Formula & Space group & System & Functional & Remark & Cell volume per atom [Å³/atom] & expt. \\
\hline
SrRuSn3 & I4mm & - & LAK & - & 27 & - \\
VGeBi & I4mm & - & LDA & - & 18 & - \\
In$_{4}$AsPBi$_{2}$ & I$\bar{4}$ & - & WC & - & 32 & - \\
V$_{3}$Cu$_{2}$ & I4/mmm & - & vdW-DF3-opt1 & - & 12 & - \\
C54-TiSi$_{2}$ & - & (100) in-plane biaxial strain of +0.8% & r2SCAN+rVV10 & - & 14 & unstrained TiSi2 (Fddd): volume = 14.14 Å³/atom (diffraction) \\
Sr2Au2CoO2S2 & I4/mmm & - & vdW-DF & - & 18 & - \\
LiScC & F$\bar{4}$3m & -2% strain applied along the [111] axis & PET-OMat-S (machine-learned potential) & - & 12 & - \\
Ta$_{5}$Si & R$\bar{3}$m & - & r²SCAN & - & 18 & - \\
Cu2GaAl & C2/m & - & HSE06 & - & 14 & - \\
In4SnGeS2 & I-4 & - & PET-OMAD-S+D3(BJ) (machine-learned potential) & - & 28 & - \\
Fr2CuAgTiTe4 & C222 & - & r2SCAN+D3(BJ) & - & 35 & - \\
NbAlCo$_{4}$ & F$\bar{4}$3m & - & GGA-PBEsol & - & 12 & - \\
Au$_{2}$AgIn$_{2}$Sn & P$\bar{4}$m2 & - & r2SCAN+SOC & - & 23 & - \\
BaSb$_{2}$B$_{2}$O$_{7}$ & R32 & - & r²SCAN & - & 14 & - \\
MgZrNi$_{2}$ & Immm & - & GGA-PBEsol & - & 15 & - \\
In$_{2}$GaAlAsSb$_{3}$ & Cm & - & PET-OMAD-S+D3(BJ) (machine-learned potential) & - & 29 & - \\
NaCl-type ZnTe & - & - & SOGGA & - & 22 & ZnTe (F-43m): volume = 28.08 Å³/atom (diffraction) \\
Cu2CdSnS2Se2 & Fmm2 & - & r²SCAN & - & 23 & - \\
Sr2MgZn & P4mm & - & rVV10 & doubtful: it relaxed to a cell whose proportions differ from the given one's by over 8% & 34 & - \\
ordered Hg$_{0.5}$Zn$_{0.5}$Se & Cm & - & WC & - & 26 & - \\
ZnGePAs & Cm & - & r²SCAN & - & 21 & - \\
Pd$_{2}$CuAl$_{3}$ & P$\bar{3}$m1 & - & r²SCAN & - & 14 & - \\
HfTiZnIn & P4mm & - & r²SCAN & - & 18 & - \\
Ca$_{4}$Rh$_{2}$NiPdZn$_{2}$ & Cm & - & r²SCAN & - & 20 & - \\